Crystal & Space group & System & Method & Result & expt. \\
\hline
platinum disulphide (PtS₂) & R-3m & evaluated at temperature T = 300 K & r2SCAN+rVV10 & lattice contribution to the thermal conductivity 86 W/m-K; phonon thermal conductivity of the isotopically pure crystal 88 W/m-K; lattice contribution to the thermal conductivity with 100 nm grains 28 W/m-K; thermal diffusivity due to phonons 46 mm²/s; isochoric volumetric heat capacity 1.88 MJ/(m³ K); anharmonic linewidth/frequency (heat-capacity-weighted, %) 0.24 & PtS2 (P-3m1): thermal conductivity 85.6 W/(m K) (film, 4 nm, in the basal plane, 295 K, optothermal Raman) \\
TiFeIrGa & F-43m & - & r²SCAN & mean Ti on-site force constant 209 N/m; mean Fe on-site force constant 162 N/m; mean Ir on-site force constant 255 N/m; mean Ga on-site force constant 168 N/m & - \\